Sc₂AlN₃ (P-3m1, no. 164), -1% isotropic strain within the (0001) plane by GW (G0W0 from HSE06) -> theoretical direct band gap 3.271 eV
Zr2Sb2S (I4/mmm) by PET-MAD-S 1.6 (machine-learned potential) (remark: doubtful: it relaxed to a cell whose proportions differ from the given one's by over 8%) -> lowest zone-center optical phonon frequency (negative if imaginary) 55.56 cm-1
ScHfB₄ (Immm, no. 71) by SevenNet-l3i5 (machine-learned potential) -> incompressibility 218 GPa
Al₄LaY (F-43m, no. 216) by mBEEF -> ΔE_f -0.5 eV/atom
CdCN2 (I-4m2) by PBEsol -> atomic volume 17 Å³ per atom [experiment: CdCN2 (R-3m): volume = 13.10 Å³/atom (diffraction)]
LaGaAl₃ (I4mm, no. 107) by PBEsol -> single-crystal elastic constant C33 119.2 GPa, single-crystal elastic constant C44 36.95 GPa, unscreened plasma energy averaged over polarisation directions 5.133 eV, intraband plasma frequency ω_p (E ∥ ab) 4.807 eV, Drude ħω_p (c-axis component) 5.729 eV, (ρλ)_avg over directions 12.74 10⁻¹⁶ Ω m²
In2B3As2Sb3 (Imm2) by r²SCAN+SOC -> density of states within about 0.2 eV of the Fermi energy 0.125 states/eV per atom
Co₅AlIn₂ (I4/mmm, no. 139) by PBEsol -> density of states within about 0.4 eV of the Fermi energy 1.085 states/eV per atom, spin polarization around the Fermi energy -47.31 %, G_H 64.00 GPa, E_VRH 170.5 GPa, highest Γ-point phonon frequency of the simulation cell 311.6 cm-1, maximum local spin moment 1.870 Bohr magnetons
BaSr3O4 (Pm-3m), +2% biaxial strain in the (001) plane by optB88-vdW -> E_strain 7.946 meV per atom, mean in-plane normal stress in the tension-positive convention 3.291 GPa
Cs₂NaAsBr₂Cl₄ (I4/mmm, no. 139) by PBEsol -> electron effective mass 0.48 m_e
YIn2AlN4 (Cmmm) by LDA -> atomic volume 12 Å³ per atom
Rb₂CaThO₄ (P2/m, no. 10), +3.6% isotropic strain within the (010) plane by r2SCAN -> static dielectric constant ε_0 17
In₃Ga₃As₄Sb₂ (P3m1, no. 156) by PET-MAD-S 1.6 (machine-learned potential) -> atomic volume 28 Å³ per atom
CaRuNiO₆ (P312, no. 149), keeping the BaRuNiO₆ lattice by PBEsol -> density of states within about 0.2 eV of the Fermi energy 0.448 states/eV per atom, spin polarization around the Fermi energy 83.61 %, maximum local spin moment 0.939 Bohr magnetons
MgAu₂Sn (Pm, no. 6) by PBEsol -> incompressibility 87 GPa
CdHgS₂ (Cm, no. 8) by PBEsol -> theoretical direct band gap 0.188 eV
Hf₂TiAlC₄ (Pmmm, no. 47) by AM05 -> density of states within about 0.2 eV of the Fermi energy 0.325 states/eV per atom
CsKPb₂O₃ (C2, no. 5) by r²SCAN+rVV10 -> ΔE_f -1.4 eV/atom
PdPt₃Ni₄Ge₂Si₂ (I4mm, no. 107) by MACE-MPA-0 (machine-learned potential) -> incompressibility 178 GPa
TiSi₃O₈ (P-4, no. 81) by HISS -> theoretical energy band gap 7.2 eV
SrGe₂BrCl₅ (Cm, no. 8) by HSE06 -> electron effective mass 0.71 m_e
Cs6Te2SeS (P3) by PET-MAD-S 1.6 (machine-learned potential) -> ΔE_f -1.2 eV/atom
Ag₃SeO₄F (P-43m, no. 215) by r2SCAN -> atomic volume 15 Å³ per atom
Al₄SbP₃ (P2₁, no. 4) by PET-OMAD-S+D3(BJ) (machine-learned potential) -> atomic volume 20 Å³ per atom